Computed values

MoCdTeO<sub>6</sub> (space group P-42<sub>1</sub>m, #113) by r2SCAN, of the electrons alone, at long wavelengths → birefringence Δn 0.229, refractive index 2.112; vs experiment: size of the birefringence 0.2219 (at 1546.7 nm, optically negative, ordinary less extraordinary index)
YLa<sub>3</sub>O<sub>6</sub> (space group Ia-3, #206) by HSE06, of the electrons alone, at long wavelengths → birefringence Δn 0.000, refractive index 1.922
Ba3Mo2O9 (space group R-3c) by HSE06, of the electrons alone, at long wavelengths → birefringence Δn 0.033, refractive index 1.968
cubic spinel In<sub>2</sub>ZnO<sub>4</sub> by r2SCAN, of the electrons alone, at long wavelengths → birefringence Δn 0.000, refractive index 2.054
TbSeO<sub>3</sub>F (space group P2<sub>1</sub>/m, #11) by HSE06, of the electrons alone, at long wavelengths → birefringence Δn 0.207, refractive index 1.640
clinobarylite (Be<sub>2</sub>BaSi<sub>2</sub>O<sub>7</sub>) by r2SCAN, of the electrons alone, at long wavelengths → birefringence Δn 0.011, refractive index 1.703; vs experiment: Be2BaSi2O7 (barylite): size of the birefringence 0.013 (single crystal); Be2BaSi2O7 (barylite, orthorhombic): refractive index 1.7 (at 589 nm, single value)
V<sub>2</sub>Ca<sub>2</sub>O<sub>7</sub> (space group P-1, #2) by HSE06, of the electrons alone, at long wavelengths → birefringence Δn 0.167, refractive index 1.872
MgPbO<sub>3</sub> (space group R-3, #148) by r2SCAN, of the electrons alone, at long wavelengths → birefringence Δn 0.140, refractive index 2.189
ZrCa<sub>2</sub>O<sub>4</sub> (space group Pbam, #55) by HSE06, of the electrons alone, at long wavelengths → birefringence Δn 0.083, refractive index 1.900
Ti<sub>3</sub>La<sub>4</sub>O<sub>12</sub> (space group R-3, #148) by HSE06, of the electrons alone, at long wavelengths → birefringence Δn 0.138, refractive index 2.244
BaTa2O6 (space group P-31m) by r2SCAN, of the electrons alone, at long wavelengths → birefringence Δn 0.241, refractive index 1.924
NiMg<sub>3</sub>O<sub>4</sub> (space group Pm-3m, #221) by HSE06, on the structure from r2SCAN+U, of the electrons alone, at long wavelengths → birefringence Δn 0.000, refractive index 1.882
NiCaTeO<sub>6</sub> (space group P312, #149) by r2SCAN+U, of the electrons alone, at long wavelengths → birefringence Δn 0.547, refractive index 2.215
Ba2Sb2O7 (space group Imma) by r2SCAN, of the electrons alone, at long wavelengths → birefringence Δn 0.015, refractive index 1.996
V<sub>2</sub>Mg<sub>3</sub>O<sub>8</sub> (space group Cmce, #64) by r2SCAN, of the electrons alone, at long wavelengths → birefringence Δn 0.027, refractive index 1.886
Ruddlesden-Popper TiSr<sub>2</sub>O<sub>4</sub> by r2SCAN, of the electrons alone, at long wavelengths → birefringence Δn 0.052, refractive index 2.133